{"compound": "KGd(CO3)2", "space_group": "R-3", "method": "r²SCAN", "bulk modulus K [GPa]": 41}
{"compound": "Hf2Ru5Ga2", "space_group": "P3m1", "method": "r²SCAN", "bulk modulus K [GPa]": 220}
{"compound": "Cu4Sn3Sb", "space_group": "P-6m2", "method": "r2SCAN+rVV10", "bulk modulus K [GPa]": 94}
{"compound": "Mg10Ni5Sc4O21", "space_group": "C2/m", "method": "r2SCAN+U", "bulk modulus K [GPa]": 165}
{"compound": "Sb2Te3", "space_group": "P-3c1", "method": "r2SCAN+D4", "bulk modulus K [GPa]": 24, "experimental value": "Sb2Te3 (alpha, rhombohedral, R-3m): bulk modulus 36.1 GPa (powder, equation of state from earlier experiments)"}
{"compound": "Co3Ni4Ga5", "space_group": "Pmm2", "method": "r²SCAN", "bulk modulus K [GPa]": 175}
{"compound": "NbCl4", "space_group": "C2/m", "method": "r2SCAN+rVV10", "bulk modulus K [GPa]": 19}
{"compound": "Mg2Ta2C3", "space_group": "R-3m", "method": "DFT-LDA", "bulk modulus K [GPa]": 141}
{"compound": "Zr4V2W3Re3", "space_group": "R-3m", "method": "r²SCAN", "bulk modulus K [GPa]": 222}
{"compound": "Cd3I5", "space_group": "P-3m1", "method": "r2SCAN+rVV10", "bulk modulus K [GPa]": 18}
{"compound": "KBa3GeSe3", "space_group": "I-43m", "method": "r²SCAN", "bulk modulus K [GPa]": 28}
{"compound": "Li3Ti7Ir7Cu3Ga3Sb4", "space_group": "R3", "method": "r²SCAN", "bulk modulus K [GPa]": 155}